Computed values

| formula | case | functional | result | experimental value |
|---|---|---|---|---|
| bcc chromium metal | under an applied pressure of 2 GPa | PET-OMAD-S (machine-learned potential) | volume per atom 11.0 A^3/atom | Cr (Im-3m) at ambient pressure: volume = 11.99 Å³/atom (diffraction) |
| rock-salt rubidium chloride | under an applied pressure of 0.5 GPa | PBEsol | Voigt-Reuss-Hill Poisson ratio ν$_{VRH}$ 0.301; longitudinal wave speed c$_L$ in a polycrystal 3.230 km s⁻¹; S-wave velocity of the polycrystalline material 1.724 km s⁻¹; Debye temperature Θ$_D$ from the average sound velocity 176.9 K | RbCl (B1, Fm-3m) at ambient pressure: longitudinal speed of sound = 3.09 km/s (polycrystal); RbCl (Fm-3m) at ambient pressure: Debye temperature = 165 K; RbCl (cubic, Fm-3m) at ambient pressure: Poisson's ratio = 0.29 (polycrystal, 293 K); RbCl (rock salt, Fm-3m) at ambient pressure: transverse speed of sound = 1.643 km/s (295 K, Hill average from single-crystal stiffnesses, ultrasonic pulse) |